DFT results

Formula & Space group & System & Theory & Remark & Result & lab value \\
\hline
strontium platinum fluoride (SrPtF) & R$\bar{3}$m, no. 166 & - & PET-MAD-S 1.6 (machine-learned potential) & - & lowest optical-branch frequency at the BZ center (negative for an imaginary mode) 68.38 cm⁻¹ & - \\
WRu2Zn & Fm-3m & - & GGA-PBEsol & - & calculated energy band gap 0.0 eV & - \\
argutite (GeO$_2$) & - & +1% [110] uniaxial strain & r²SCAN+D3(BJ) & without LO-TO splitting & ω$_{max}$(Γ) 854 cm⁻¹ & unstrained GeO2 (rutile, P42/mnm): highest zone-centre phonon 870 cm⁻¹ (B2g Raman) \\
sodium silver scandium chloride (NaAg$_2$ScCl$_6$) & R$\bar{3}$, no. 148 & +2% [1$\bar{1}$00] uniaxial strain & r²SCAN & - & mean strain normal to the load axis -0.697 % & - \\
In3AlP4 & R3m & on the lattice of In3AlAs4 & r²SCAN & without LO-TO splitting & ω$_{max}$(Γ) 391 cm⁻¹ & - \\
NaInO2 & R3m & - & r²SCAN0 & - & calculated E$_g$^dir 4.541 eV & NaInO2 (rhombohedral delafossite, R-3m): band gap 3.9 eV (powder, diffuse reflectance spectroscopy) \\
GaAlB$_2$N$_4$ & R3m, no. 160 & under biaxial strain of -1% in the (0001) plane & BLYP & - & calculated E$_g$^dir 3.359 eV & - \\
stannite Cu$_2$CdSnS$_4$ & - & at 1.5 GPa & HSE & - & calculated energy band gap 1.2 eV & Cu2CdSnS4 (tetragonal, I-42m) at ambient pressure: band gap 1.4 eV \\
BaB$_2$HfO$_6$ & R$\bar{3}$, no. 148 & +1% [11$\bar{2}$0] uniaxial strain & M05-2X & - & calculated energy band gap 9.7 eV & - \\
Hg₄SSeTe₂ & I4̄2m, no. 121 & - & HSE & - & volume per atom 31 Å^3/atom & - \\
lithium copper silicide (LiCu$_2$Si) & Fm$\bar{3}$m, no. 225 & - & HSE & - & DOS within ~0.2 eV of E$_F$ 0.188 states/eV per atom; average v$_F$ 12.90 10⁵ m/s & - \\
Ta2Co & I4/mcm & -3% biaxial strain in the (001) plane & HSE & - & DOS within ~0.2 eV of E$_F$ 0.616 states/eV per atom; strain-induced change in total energy 44.16 meV/atom; average in-plane stress (σ$_{xx}$ + σ$_{yy}$)/2 (tensile > 0) -16.11 GPa & - \\
barium tin zinc antimonide (BaSnZnSb$_2$) & Cmc2$_1$, no. 36 & - & r²SCAN & - & unit-cell edge length a 4.757 Å; lattice parameter b 17.85 Å; unit-cell parameter c 7.491 Å; crystallographic density D$_x$ 5.901 g/cm3; avg. NN distance r$_{NN}$ 2.961 Å; min. Sn–1NN distance 2.977 Å & - \\
calcium tin fluoride (CaSnF$_6$) & Fm$\bar{3}$m, no. 225 & at 4 GPa & r²SCAN & without LO-TO splitting & ω$_{max}$(Γ) 675 cm⁻¹ & - \\
tantalum bismuth oxide (TaBiO$_5$) & P4/n, no. 85 & - & r²SCAN & doubtful: two programs disagree under PBEsol & static dielectric constant 56 & - \\
cesium potassium selenide (CsKSe) & P4$_2$/mmc, no. 131 & in the unit cell of CsRbSe & GGA-PBEsol & - & avg. NN distance r$_{NN}$ 3.529 Å; avg. NN distance at the K site (4 neighbors) 3.529 Å & - \\